VPdSi in Pnma; HSE03; calculated energy gap 0.0 eV
monoclinic SnGeSeTe in Pm, +3% (001) biaxial strain; rev-vdW-DF2; calculated energy gap 0.6 eV
rhombohedral Ti3La4O12 in R-3; HSE; calculated energy gap 4.5 eV; vs measured: band gap = 3.95 eV (powder, diffuse reflectance onset)
orthorhombic In5CuNi2 in Imm2, at 12 GPa; HSE; calculated energy gap 0.0 eV
monoclinic AuW2 in C2/m; HSE; calculated energy gap 0.0 eV
monoclinic Au2Ca5 in C2/c; v2-sregTM; calculated energy gap 0.0 eV
tetragonal PbGaKS4 in I-4, with the lattice vectors of KGaSnS4; DD-r2SCANH; calculated energy gap 3.2 eV
monoclinic La6PAs5 in C2/m, strained +4.5% in shear between [001] and [010]; HSE; calculated energy gap 0.0 eV
monoclinic InScY6N8 in P2/m, uniaxial strain ∥ [100]: -0.8%; evGW0@r2SCAN; calculated energy gap 1.1 eV
C20H17ClN2O4 in P1, at 4.5 GPa; DD-PBE0; calculated energy gap 4.9 eV
trigonal CrRbSe2O8 in P-3, with the lattice vectors of RbCrS2O8; HSE; calculated energy gap 5.0 eV
orthorhombic hafnium diarsenide in Pnma; r²SCAN; calculated energy gap 0.0 eV
tetragonal cesium superoxide; r²SCAN; calculated energy gap 0.0 eV
trigonal Li2Mg2Ca3P4 in P-3m1; evGW0@r2SCAN; calculated energy gap 2.5 eV
orthorhombic SnZrPb2O6 in Pmm2; GW (G0W0@r2SCAN) (remark: doubtful: the step to a band edge, which was taken from another method's bands, may not hold here); calculated energy gap 3.5 eV
monoclinic Ni2Ru3Mo5 in Cm, at 2.5 GPa; HSE; calculated energy gap 0.0 eV